First-principles data

1. B2AsP in R3m, 2 + 2 superlattice: r²SCAN lattice thermal conductivity (κxx + κyy + κzz)/3 at room temperature 315.2 W m-1 K-1, in-plane (⊥ c) lattice thermal conductivity at room temperature 399.6 W m-1 K-1, c-axis κ_lat at room temperature 146.4 W m-1 K-1, average lattice thermal conductivity of the isotopically pure crystal at room temperature 338.1 W m-1 K-1
2. CaO2 in C2/c: r²SCAN lattice thermal conductivity (κxx + κyy + κzz)/3 at room temperature 11.04 W m-1 K-1, average lattice thermal conductivity of the isotopically pure crystal at room temperature 11.17 W m-1 K-1
3. gallium aluminum oxide GaAlO₃ in No. 160, pressure: 0.5 GPa: PET-MAD-S 1.6+D3(BJ) (machine-learned potential) lattice thermal conductivity (κxx + κyy + κzz)/3 at room temperature 5.277 W m-1 K-1, in-plane (⊥ c) lattice thermal conductivity at room temperature 6.138 W m-1 K-1, c-axis κ_lat at room temperature 3.555 W m-1 K-1, average lattice thermal conductivity of the isotopically pure crystal at room temperature 5.289 W m-1 K-1
4. Zn₄Se₃S in No. 215: GGA-PBEsol lattice thermal conductivity (κxx + κyy + κzz)/3 at room temperature 17.21 W m-1 K-1, average lattice thermal conductivity of the isotopically pure crystal at room temperature 17.92 W m-1 K-1
5. sodium lithium antimonide NaLi₂Sb in No. 225: GGA-PBEsol lattice thermal conductivity (κxx + κyy + κzz)/3 at room temperature 3.878 W m-1 K-1, average lattice thermal conductivity of the isotopically pure crystal at room temperature 3.987 W m-1 K-1
6. calcium zinc phosphide CaZn₂P₂ in No. 164, under biaxial strain of -1.5% in the (0001) plane: PET-OMat-S (machine-learned potential) lattice thermal conductivity (κxx + κyy + κzz)/3 at room temperature 5.509 W m-1 K-1, in-plane (⊥ c) lattice thermal conductivity at room temperature 6.113 W m-1 K-1, c-axis κ_lat at room temperature 4.302 W m-1 K-1, average lattice thermal conductivity of the isotopically pure crystal at room temperature 5.660 W m-1 K-1; vs experiment: unstrained CaZn2P2 (P-3m1): thermal conductivity 3.3 W/(m K) (295 K, experimental lattice thermal conductivity)
7. indium aluminum phosphide In₂AlP₃ in No. 156: PET-OMAD-S (machine-learned potential) lattice thermal conductivity (κxx + κyy + κzz)/3 at room temperature 28.50 W m-1 K-1, in-plane (⊥ c) lattice thermal conductivity at room temperature 32.04 W m-1 K-1, c-axis κ_lat at room temperature 21.43 W m-1 K-1, average lattice thermal conductivity of the isotopically pure crystal at room temperature 28.59 W m-1 K-1
8. germanium: PET-OMat-S (machine-learned potential) lattice thermal conductivity (κxx + κyy + κzz)/3 at room temperature 48.76 W m-1 K-1, average lattice thermal conductivity of the isotopically pure crystal at room temperature 54.33 W m-1 K-1; vs experiment: thermal conductivity 0.59 W/(cm K) (diamond, 298 K)